Simulation summary

Compound, Symmetry, System, experiment, Theory, Remark, Calculated band gap [eV]
YRuBi, F4̄3m, "(110) face, 7.1 Å film", -, DFT-PBE, -, 0.00
MoPt, Pmma, "(100) face, 11.2 Å film", -, DFT-PBE, -, 0.00
TlBiSeTe, R3m, "(112̄0) face, 6.5 Å film", -, DFT (LDA), doubtful: the gap is so narrow that the bands may be crossed or inverted, 0.09
YOCl, P4/nmm, -, -, HSE06@PBE, -, 6.44
ordered AlP₀.₅As₀.₅, R3m, "(112̄0) face, 7.9 Å film", -, HSEsol, -, 1.86
ilmenite-type MgSnO₃, -, "(0001) face, 14.1 Å film", "MgSnO3 (phase not stated): optical gap = 3.38 eV (film, direct allowed, spray-deposited from 1:1 Mg:Sn solution, annealed at 500 C, Tauc plot)", PBE+D3(BJ), -, 2.96
MgCuAl₂, -, "(001)-cut slab, about 7 Å thick, with Si for the outermost Al", -, DFT-PBE, -, 0.00
omega-Ti, -, "(0001) face, 9.3 Å film", "bulk Ti (P63/mmc): band gap = 0 eV (a metal, no gap)", DFT-r2SCAN, -, 0.00
thortveitite (Sc2Si2O7), C2/m, -, -, AM05, -, 4.48
ordered Na₀.₂₅Li₀.₇₅H, Pm3̄m, -, -, GW (G0W0@PBE), -, 5.22
GeSeS, Cc, -, -, HSE06@PBE, -, 2.80
SnGe₅C₆, Cm, -, -, DFT-PBEsol, -, 1.30
3R-WS₂, R3m, -, optical gap = 2.07 eV (3R), DFT-PBEsol, -, 0.88
TiWSi₄, F222, "(110) face, 6.1 Å film", -, vdW-DF2, -, 0.00
GeSi₂, P3m1, "(112̄0) face, 5.8 Å film, hydrogen-capped", -, HSEsol, -, 2.12
SiO₂, -, "(100)-cut slab, about 8 Å thick", -, HSE06@PBE, -, 6.51
CeAsS, P4/nmm, -, -, DFT-PBEsol, -, 0.00
NbTiO₄, I4̄m2, "(100) face, 7.9 Å film", -, DFT-PBE, -, 0.00
PdTeSe, C2/m, "(010) face, 4.0 Å film", -, DFT-PBE, -, 0.00
AlPO4, P21, "(001) surface, 13.5 Å film", bulk AlPO4 (phase not stated): optical gap = 8.1 eV, DFT-HSE06, -, 6.25
HfZrGe2O8, I-4m2, -, -, DFT-PBEsol, -, 3.93
InGa₂Al₂P₅, Imm2, -, -, DFT-PBEsol, -, 1.32
CdS, P6₃/mmc, -, "CdS (wurtzite, P63mc): band gap = 2.42 eV (at Γ)", HSEsol, -, 1.39
TiTaCoAl₃, Amm2, "(010) face, 3.8 Å film", -, DFT-PBEsol, -, 0.00
Al₂GeSiO₇, Cm, "(010) face, 11.8 Å film", -, HSE06@PBE, -, 4.77
W3GeSi5, Fmm2, "(010) surface, 20.5 Å film", -, DFT-PBEsol, -, 0.00
Ta2NbCN2, Amm2, "(010) surface, 18.5 Å film", -, DFT (LDA), -, 0.00
Nb2Br5Cl3, Cm, -, -, HSE06+D3(BJ)-ATM, -, 1.79
marcasite-type RuAs₂, -, "(100) face, 13.6 Å film", "bulk RuAs2 (Pnnm): band gap = 0.69 eV (powder, temperature-dependent resistivity)", r2SCAN+rVV10, -, 0.00
Na₂PbO₂, P2₁2₁2₁, "(010) face, 10.1 Å film", -, DFT-r2SCAN, -, 2.51
ordered In₀.₅Ga₀.₅Bi, R3̄m, -, -, DFT-r2SCAN, -, 0.00
BN, P6̄m2, -, optical gap = 6.04 eV (deep-UV cryogenic micro-photoluminescence of the exciton), DFT-HSE06, -, 5.65